First-principles data

compound & symmetry & system & observed & method & remark & result \\
\hline
SbScSe3 & P2_1/m, #11 & under biaxial strain of -0.8% in the (001) plane & - & HSE06+D3 & - & computed band-gap energy 1.1 eV \\
indium(II) telluride & Fm-3m, #225 & under uniaxial strain of -2.4% in the [111] direction & unstrained InTe (tetragonal TlSe-type, I4/mcm): band gap = 0.4 eV (77 K, scanning tunnelling spectroscopy) & hybrid DFT (HSE06) & - & computed band-gap energy 0.0 eV \\
zinc(II) sulfide & P6_3mc, #186 & - & ZnS (phase not stated): electron mass = 0.28 m_e (at Γ) & DFT (r2SCAN) & - & CBM effective mass 0.20 m_0 \\
PtRu2Zr3 & P4/mmm, #123 & under biaxial strain of +3% in the (001) plane & - & vdW-DF3-opt2 & - & density of states within about 0.2 eV of the Fermi energy 0.928 states/eV per atom \\
VNbO5 & P4/nmm & - & - & HSE06+D3 & - & V/N 14 A^3/atom \\
CoRhAs2 & Pmc21 & - & - & DFT (r2SCAN) & - & E_f -0.3 eV atom⁻¹ \\
Ta2V3W & R-3m, #166 & - & - & hybrid DFT (HSE06) & - & computed band-gap energy 0.0 eV \\
Cd3N & P-6m2, #187 & - & - & DFT-PBEsol & - & bulk modulus K 72 GPa \\
CaO8Sb4Sr & Cm, #8 & - & - & r²SCAN+D3(BJ) & - & mean distance d_avg of the 4 nearest atoms from the Sb site 2.074 Å \\
C4H6N2O4 & P-1, #2 & 1 GPa & - & rVV10 & doubtful & CBM effective mass 5.55 m_0 \\
Ba6Bi3N2 & I4/mmm, #139 & under uniaxial strain of +2% in the [110] direction & - & DFT (r2SCAN) & - & average lateral strain -0.517 % \\
Ag4TeSe2 & P1 & -1% uniaxial strain along [100] & - & DFT-PBEsol & - & unit-cell parameter a 5.884 Å; b lattice parameter 6.704 Å; c lattice constant 8.793 Å; density 7.674 g/cm³; mean nearest-neighbour distance 2.587 Å; shortest bond length from Te to its first coordination sphere 2.665 Å \\
CBrN & Pmmn & - & - & HSE06+D3 & - & V/N 24 A^3/atom \\
AuTi2Zr2 & Cmmm, #65 & - & - & DFT (r2SCAN) & - & E_f -0.2 eV atom⁻¹ \\
AlRh2W & P4/mmm, #123 & - & - & hybrid DFT (HSE06) & - & Debye temperature (elastic) 495.1 K \\
AgGdOSe & P4/nmm, #129 & under biaxial strain of +4.5% in the (001) plane & - & hybrid DFT (HSE06) & - & net magnetization 1.8 μB per atom \\
In5N3P2 & R3m, #160 & - & - & DFT (r2SCAN) & - & unit-cell parameter a 3.770 Å; c lattice constant 47.02 Å; density 5.837 g/cm³; mean nearest-neighbour distance 2.262 Å \\
CoInMn2 & F-43m, #216 & - & saturation moment per atom = 0.475 μB (polycrystal, 5 K, SQUID) & DFT (LDA) & doubtful & net magnetization 0.5 μB per atom \\
Bi2PrZn3 & P-3m1, #164 & - & - & MACE-MPA-0 (machine-learned potential) & - & Hill shear modulus 18.92 GPa; isotropic Young's modulus in the Voigt–Reuss–Hill (VRH) scheme 50.38 GPa; single-crystal elastic constant C11 72.76 GPa; single-crystal elastic constant C12 47.45 GPa; single-crystal elastic constant C13 36.49 GPa; single-crystal elastic constant C33 64.99 GPa \\
As3Ti5 & P6_3/mcm, #193 & - & - & SevenNet-0 (machine-learned potential) & - & V/N 16 A^3/atom \\
Co2Mg2Si & P4/mbm, #127 & - & - & DFT-PBEsol & - & lowest zone-center optical phonon frequency (negative if imaginary) 127.3 1/cm \\
AgCu4Pt2 & R3m, #160 & - & - & SevenNet-0 (machine-learned potential) & without LO-TO splitting & ω_max(Γ) 267 1/cm \\
NbCr2MnO8 & Cm & - & - & DFT-PBEsol & - & net magnetization 0.7 μB per atom \\
K3O4Sb & P-43n, #218 & -4.5% (001) biaxial strain, out-of-plane dimension fixed & - & hybrid DFT (HSE06) & - & computed minimum direct energy gap 4.660 eV; mean biaxial stress (tension positive) -4.680 GPa \\
C5H5NO3S & P2_1/c, #14 & 4 GPa & - & HSE06+D3(BJ) & - & computed band-gap energy 4.2 eV \\
LuIrFeB2 & I-4m2 & - & - & hybrid DFT (HSE06) & - & density of states within about 0.2 eV of the Fermi energy 0.201 states/eV per atom \\
MgTiCl6 & R-3 & - & - & DFT (r2SCAN) & - & E_f -1.9 eV atom⁻¹ \\
CaFeH6Sr & F-43m, #216 & - & - & hybrid DFT (HSE06) & - & density 3.373 g/cm³; mean nearest-neighbour distance 1.827 Å; unit-cell parameter a 7.201 Å; mean distance d_avg of the 6 nearest atoms from the Fe site 1.620 Å \\
BiLiO6Sc2 & R3, #146 & R3 ordering, 12% unlike pairs & - & DFT (r2SCAN) & - & ΔE relative to the R3 ordered structure (100% unlike pairs) 64.34 meV per atom \\
C2P4O4Se3 & C2/c & - & - & r²SCANh & - & computed band-gap energy 1.4 eV \\
Ba2CuFeO3S & P4/nmm, #129 & - & - & DFT-PBEsol & - & reflectance at 589 nm 23.76 %; optical constant n at 589 nm 2.844; k at 589 nm 0.381; optical constant n at 193 nm 2.205; k at 193 nm 1.014 \\
ZrTi3Se12 & Cm & +0.5% uniaxial strain along [100] & - & rev-vdW-DF2 & - & density of states within about 0.4 eV of the Fermi energy 0.235 states/eV per atom; energy difference ΔE with respect to the unstrained lattice 0.155 meV per atom; uniaxial stress σ (positive in tension) 0.506 GPa \\